KGaSnSe4 in I222 was studied in B3LYP, where its atomic volume equals 35.8 A^3/atom.
C40 NbSi2 in P6222 was studied in r2SCAN, where its E_form equals -0.53 eV per atom. In experiments on it, the formation enthalpy is -138.1 kJ/mol, or -0.4771 eV/atom (hexagonal, 298 K).
2H-MoSe2 in P63/mmc was studied in vdW-DF3-opt2, where its atomic volume equals 20.3 A^3/atom.
Y2Mo4O15 in P2_1/c was studied in PBEsol, where its atomic volume equals 15.8 A^3/atom. In the lab, it shows a volume of 15.79 Å³/atom (293 K, diffraction).
CuH in P63mc was studied in r2SCAN+D4, where its E_form equals 0.12 eV per atom. Measurements on it find a formation enthalpy of 5.1 kcal/mol (298 K).
K2EuGeSe5 in P2_1/c was studied in vdW-DF2 (remark: it relaxed far from the starting structure), where its E_form equals -1.08 eV per atom.
Within PBE+D3, MnPd in Pm-3m is found to have an atomic volume of 14.1 A^3/atom. Measurements on it find a volume of 15.63 Å³/atom (diffraction).
Within r2SCAN+rVV10, LiBa4Ga5Se12 in P-421c is found to have an energy required to separate the solid into free neutral atoms of 4.08 eV per atom.
Within PBE, K4Si23 in Pm-3n is found to have an atomic volume of 20.5 A^3/atom. In the lab, it shows a volume of 20.24 Å³/atom (diffraction).
corundum-type Mg4Ta2O9 in P-3c1 was studied in revPBE+D3, where its highest Γ-point phonon frequency including LO-TO splitting equals 803 1/cm.
Co3O4 in Fd-3m was studied in r2SCAN+U, where its Co spin moment equals 2.45 Bohr magnetons. Experiment gives it an ordered moment of 3.02 μB (normal spinel, for Co).
chalcopyrite zinc silicon diarsenide (geometry optimized at the r²SCAN+rVV10 level) was studied in r2SCAN (remark: of the electrons alone, at long wavelengths), where its refractive index equals 3.31 and its birefringence Δn equals 0.0325. Experimentally, it has a refractive index of 3.1 (experimental value quoted from a compilation).
Within HSE06, Cr2N in P-31m is found to have an E_form of -0.28 eV per atom. When Cr2N (P-31m) is measured, the formation enthalpy is -131.8 kJ/mol (298.15 K).
CsCl-type caesium auride in Pm-3m (at the r²SCAN equilibrium geometry) was studied in evGW0, where its calculated direct band gap equals 3.27 eV.
rock-salt RbI in Fm-3m was studied in LDA, where its calculated bandgap energy equals 3.74 eV. When it is measured, the band gap is 6.1 eV (rocksalt).
magnesite (MgCO3) in R-3c was studied in rev-vdW-DF2, where its atomic volume equals 9.4 A^3/atom. When it is measured, the volume is 9.32 Å³/atom (diffraction).
Within B3LYP, Ni3TeO6 in R3 is found to have a calculated direct band gap of 3.52 eV. In the lab, Ni3TeO6 (R3) shows a band gap of 2.6 eV (single crystal, optical transmittance).
Within rVV10, zinc aluminate spinel (remark: without LO-TO splitting) is found to have an ω_max(Γ) of 740 1/cm. When it is measured, the highest zone-centre phonon is 758 cm⁻¹ (single crystal, Raman).
Within G0W0 from r2SCAN, InSb2S4Cl in C2/m (geometry optimized at the r²SCAN+rVV10 level) is found to have a calculated direct band gap of 2.43 eV. Experimentally, it has a band gap of 1.8 eV (UV-vis diffuse reflectance).
antimony sulfide bromide in Pnma (geometry optimized at the r²SCAN+rVV10 level) was studied in G0W0 from r2SCAN, plus r2SCAN's shift by spin-orbit coupling, where its calculated direct band gap equals 2.73 eV. In experiments on it, the band gap is 2.22 eV.
Within r2SCAN+rVV10, B2 YCu is found to have an energy required to separate the solid into free neutral atoms of 4.45 eV per atom.
As2O5 in P212121 was studied in PBE0, where its calculated direct band gap equals 4.48 eV.
Within r2SCAN-L, alpha-tungsten silicide is found to have a lattice parameter a of 3.221 Å and a lattice parameter c of 7.819 Å. As measured, it has a = 3.21, c = 7.829 Å (tetragonal).
Within HSE06, barium boride in Pm-3m is found to have a shear modulus of a randomly oriented polycrystal of 140 GPa, a polycrystalline Young's modulus E of 320 GPa, an isotropic Poisson's ratio of 0.148, a C11 of 406 GPa, a C12 of 24.3 GPa and a C13 of 24.3 GPa. In experiments on BaB6 (Pm-3m), the Young's modulus is 385 GPa (CaB6 type).